DFT results

* PtPd2NiSi4 (Pm, monoclinic), under biaxial strain of -2% in the (001) plane: MACE-MPA-0 (machine-learned potential) volume 14.0 Å³/atom
* SiPb (P63mc), at 2 GPa: PET-OMat-S (machine-learned potential) volume 29.8 Å³/atom
* L12 Pt3Zn: CHGNet 0.3.0 (machine-learned potential) volume 15.2 Å³/atom; vs lab value: volume = 14.75 Å³/atom (diffraction)
* CsCl-type ZrRu, under biaxial strain of +1.2% in the (001) plane: PET-OMAD-S (machine-learned potential) volume 17.1 Å³/atom; vs lab value: unstrained ZrRu (Pm-3m): volume = 17.21 Å³/atom (diffraction)
* TiPtSi (Pnma): PET-MAD-S 1.6 (machine-learned potential) volume 14.8 Å³/atom
* CoNiGeSi (Pmc21, orthorhombic), -1.5% [100] uniaxial strain: LDA volume 12.0 Å³/atom
* breithauptite (NiSb) (P63/mmc): PBE volume 17.6 Å³/atom; vs lab value: volume = 17.28 Å³/atom (diffraction)
* SnHfS3 (Pnma, orthorhombic), -3% [010] uniaxial strain: PBEsol volume 22.6 Å³/atom; vs lab value: unstrained SnHfS3 (Pnma): volume = 23.42 Å³/atom (diffraction)
* Ga2PI (P3m1, trigonal): LDA volume 28.6 Å³/atom
* AgCuBi2 (Immm, orthorhombic): MACE-MPA-0 (machine-learned potential) volume 24.5 Å³/atom
* Si5C (P3m1, trigonal): LDA volume 16.3 Å³/atom
* InGaSe2 (I222, orthorhombic): r²SCAN volume 26.1 Å³/atom